formula & space group & system & method & remark & result & observed \\
\hline
monoclinic ruthenium iridium nickel silicide Ru$_{2}$IrNiSi$_{8}$ & P2/m, no. 10 & - & PET-OMat-S (machine-learned potential) & - & Voigt–Reuss–Hill shear modulus 44.12 GPa; Young's modulus (Voigt–Reuss–Hill average) 121.3 GPa; polycrystalline Poisson's ratio ν (Hill average) 0.375; longitudinal sound velocity v$_{l}$ (polycrystalline) 5.931 km s⁻¹; transverse wave speed c$_{T}$ in a polycrystalline solid 2.650 km s⁻¹; elastic Debye temperature θ$_{D}$ 361.5 K & - \\
rhombohedral sodium tantalum niobium oxide Na$_{2}$TaNbO$_{6}$ & R3, no. 146 & +0.75% uniaxial strain along [0001] & SevenNet-l3i5 (machine-learned potential) & - & E(ε) − E(0) 0.317 meV atom⁻¹; stress along the uniaxial loading direction (positive for tension) 1.093 GPa & - \\
cubic intermetallic Eu$_{3}$Ir$_{4}$In$_{4}$ & I$\bar{4}$3m, no. 217 & - & PBE+U & - & atomic volume 25.0 A^3/atom & - \\
Cu3AsS4 & Pmn21 & +0.5% biaxial strain in the (001) plane & DFT-PBE & - & theoretical electronic band gap 0.00 eV & unstrained Cu3AsS4 (Pmn21): band gap 1.24 eV \\
Nb$_{6}$Co$_{7}$ mu phase & - & +1% biaxial strain in the (0001) plane & DFT-PBEsol & - & net magnetic moment μ 0.10 μ_B/atom & - \\
AsScSeTe2 & R3m & - & GW (G0W0 from PBE) & - & theoretical direct band gap 0.460 eV & - \\
InTe & - & sheet & DFT (LDA) & - & electron affinity 3.94 eV & - \\
trigonal CoCl$_{2}$ (cobalt chloride) & P$\bar{3}$m1, no. 164 & - & rev-vdW-DF2 & - & minimum optical phonon frequency ω$_{min}$ at the Γ point (imaginary modes negative) 159.0 cm-1 & - \\
monoclinic aluminum indium nitride AlIn$_{3}$N$_{4}$ & Cm, no. 8 & -1.5% biaxial strain in the (010) plane & DFT-r2SCAN & doubtful & orientationally averaged effective hole mass (harmonic average) 0.424 m_e & - \\
monoclinic scandium cadmium tin oxide Sc$_{2}$Cd$_{3}$SnO$_{8}$ & Cm, no. 8 & +1% uniaxial strain along [001] & SevenNet-0+D3(BJ) (machine-learned potential) & - & E(ε) − E(0) 0.381 meV atom⁻¹; stress along the uniaxial loading direction (positive for tension) 0.889 GPa & - \\
hexagonal lutetium gallium scandium oxide Lu$_{2}$GaScO$_{6}$ & P$\bar{6}$m2, no. 187 & +4.5% uniaxial strain along [1-100], other dimensions held & PET-MAD-S 1.6 (machine-learned potential) & - & E(ε) − E(0) 19.48 meV atom⁻¹; stress along the uniaxial loading direction (positive for tension) 10.67 GPa & - \\
wurtzite MgS & P63mc & - & MACE-MPA-0 (machine-learned potential) & - & bulk modulus K 55 GPa & MgS (Fm-3m): bulk modulus 78.9 GPa \\
In6TeS2Se3 & - & sheet & HSE06@PBE & doubtful & electron affinity 4.18 eV & - \\
monoclinic ZrTiSiGe & Pm, no. 6 & at 3 GPa & DFT (LDA) & - & near-Fermi-level density of states (DOS, window half-width ≈ 0.2 eV) 0.267 states/eV per atom & - \\
tetragonal mercury zinc sulfide HgZn$_{3}$S$_{4}$ & P$\bar{4}$m2, no. 115 & - & PBE+D3(BJ) & without LO-TO splitting & highest-frequency Γ mode without LO–TO splitting 325 cm-1 & - \\
GeSSe & - & 2D sheet, +4% biaxial strain in its plane & DFT-PBE & doubtful & electron affinity 6.14 eV & - \\
Hf$_{2}$ZrS$_{2}$Se$_{4}$ & - & 2D sheet, +2.25% uniaxial strain in its plane, at right angles to a shortest lattice vector, other dimensions held & r2SCAN+rVV10 & - & orientationally averaged effective hole mass (harmonic average) 0.229 m_e & - \\
chalcopyrite CuGaSe2 & I-42d & +1.6% biaxial strain in the (001) plane & DFT-PBEsol & - & length of lattice vector a 5.679 Å; c-axis lattice parameter 10.90 Å; D$_{calc}$ 5.503 g/cm^3; average nearest-neighbor distance 2.414 Å; shortest Se–X distance (X in the first shell) 2.401 Å; distance from selenium to the furthest atom in its first coordination sphere 2.452 Å & unstrained CuGaSe2 (I-42d): a = 5.618 Å; unstrained CuGaSe2 (chalcopyrite, I-42d): density 5.57 g/cm³ (298 K) \\
rhombohedral yttrium scandium nitride Y$_{2}$Sc$_{3}$N$_{5}$ & R$\bar{3}$m, no. 166 & - & DFT-r2SCAN & doubtful: it includes the strain energy of another functional's geometry & formation enthalpy -2.07 eV per atom & - \\
orthorhombic titanium tin sulfide TiSnS$_{4}$ & Imma, no. 74 & - & MACE-MPA-0 (machine-learned potential) & - & atomic volume 22.2 A^3/atom & - \\
MnP-type palladium monogermanide & - & -2.25% uniaxial strain along [001] & DFT-PBE & - & distance from germanium to the furthest atom in its first coordination sphere 3.009 Å; mean strain normal to the load axis 0.939 % & - \\
tetragonal Hg$_{3}$SeTe$_{2}$ & I$\bar{4}$m2, no. 119 & - & MACE-MPA-0 (machine-learned potential) & - & bulk modulus K 37 GPa & - \\
WS2 & - & sheet, +2% biaxial strain in its plane & DFT-r2SCAN & - & electron affinity 4.35 eV & - \\
orthorhombic Sr$_{2}$SCl$_{2}$ & Ibam, no. 72 & - & HSE06@PBE & - & theoretical electronic band gap 4.16 eV & - \\
monoclinic hafnium niobium carbide Hf$_{5}$NbC$_{6}$ & C2/m, no. 12 & +2% biaxial strain in the (001) plane, other dimensions held & DFT-PBEsol & - & near-Fermi-level density of states (DOS, window half-width ≈ 0.4 eV) 0.194 states/eV per atom & - \\
monoclinic Eu$_{2}$CdB$_{2}$O$_{6}$ & C2/m, no. 12 & - & PBE+U & - & formation enthalpy -2.82 eV per atom & - \\
tetragonal Nb$_{2}$O$_{5}$ (niobium pentoxide) & I4/mmm, no. 139 & - & r2SCAN+rVV10 & - & energy per atom referenced to the Cmmm structure 171.7 meV atom⁻¹ & - \\
trigonal InGaAsSb & P3m1, no. 156 & +0.5% biaxial strain in the (0001) plane & DFT-PBE & - & near-Fermi-level density of states (DOS, window half-width ≈ 0.2 eV) 0.119 states/eV per atom; E(ε) − E(0) 0.402 meV atom⁻¹; mean in-plane stress (negative in compression) 0.452 GPa & - \\
Ga5AlN6 & P31m & +1% uniaxial strain along [11-20] & DFT-PBE & - & atomic volume 11.6 A^3/atom & - \\
trigonal GaB$_{3}$As$_{2}$Sb$_{2}$ & P3m1, no. 156 & at 8 GPa & PET-OMAD-S (machine-learned potential) & - & atomic volume 16.6 A^3/atom & - \\
orthorhombic barium scandium tantalum oxide Ba$_{2}$ScTaO$_{6}$ & Pmm2, no. 25 & +1.5% uniaxial strain along [100] & DFT-PBEsol & doubtful & orientationally averaged effective hole mass (harmonic average) 1.643 m_e & - \\
tetragonal intermetallic IrPtCoAl$_{3}$ & P4mm, no. 99 & - & MACE-MPA-0 (machine-learned potential) & doubtful: it relaxed to a cell whose proportions differ from the given one's by over 8% & bulk modulus K 216 GPa & - \\